Crystal & Space group & Theory & Volume [Å³/atom] & lab value \\
\hline
CaLa8Ru27Si17C & Cm & r²SCAN & 16.4 & - \\
Ag4In4(TeO4)(SO4)7 & Cm & HSE & 14.9 & - \\
tetragonal KLa2Au4 & I4/mmm, No. 139 & r²SCAN & 27.4 & - \\
trigonal MgB36N36 & P-3m1, No. 164 & r2SCAN+rVV10 & 11.1 & - \\
hexagonal CoRu3 & P-6m2, No. 187 & r²SCAN & 12.9 & - \\
tetragonal Sr4Zr3Ti3O16 & I-4m2, No. 119 & r²SCAN & 12.9 & - \\
trigonal Y4Th2Zr3O14Br2F2 & P-3m1, No. 164 & r2SCAN+rVV10 & 14.5 & - \\
orthorhombic chromium(III) molybdate & - & r²SCAN & 16.0 & - \\
triclinic GdZr6NbO16 & P1, No. 1 & r²SCAN & 12.1 & - \\
hexagonal BaCaTh10P12 & P63/mmc, No. 194 & r²SCAN & 26.0 & - \\
V3WRe5Al & I4/mmm & r²SCAN & 14.2 & - \\
tetragonal CoPt2Cu & P4/mmm, No. 123 & r²SCAN & 13.4 & - \\
cubic PaCo2Ga & Fm-3m, No. 225 & r²SCAN & 15.8 & - \\
PtSeO3 & C2/m & r2SCAN+rVV10 & 14.1 & - \\
hexagonal CoRh2 & P-6m2, No. 187 & r²SCAN & 13.0 & - \\
TiWBC & Cmcm & r²SCAN & 10.4 & - \\
GdBO3 & R-3c & r²SCAN & 12.4 & GdBO3 (P63/mmc): volume 12.60 Å³/atom (diffraction) \\
trigonal Ni3GaSi5 & P3m1, No. 156 & r²SCAN & 13.2 & - \\
monoclinic NaCa6O6(O2) & P21/c, No. 14 & r2SCAN+U & 13.5 & - \\
UNF3 & R-3c & r2SCAN+rVV10 & 11.9 & - \\
orthorhombic MgNiIr5CdB2 & Cmmm, No. 65 & r²SCAN & 12.9 & - \\
Rb8MnW3O16 & Pm & r2SCAN+U & 20.1 & - \\
Nb5Ge2Sb & I4/mcm & r²SCAN & 17.6 & - \\
pyrite-type nickel diarsenide & Pa-3, No. 205 & DFT-LDA & 15.1 & volume 16.01 Å³/atom (diffraction) \\
monoclinic lithium metastannate & C2/m, No. 12 & r²SCAN & 9.9 & - \\
rhombohedral KNbO3 & R3m & HSEsol & 12.6 & KNbO3 (P4mm): volume 12.98 Å³/atom (diffraction) \\
tetragonal ordered CdTe0.5S0.5 & P-4m2, No. 115 & HSE & 30.1 & - \\
NaH2S3 & P1 & r2SCAN+rVV10 & 19.2 & - \\
monoclinic YZr11N16 & Pm, No. 6 & r²SCAN & 12.7 & - \\
monoclinic Ba2RhPd & Cm, No. 8 & r²SCAN & 29.9 & - \\
triclinic FrRb11(OCN)11(SCN) & P1, No. 1 & r2SCANh & 19.1 & - \\
Ru2SnTe & Pmn21 & r2SCAN+rVV10 & 18.4 & - \\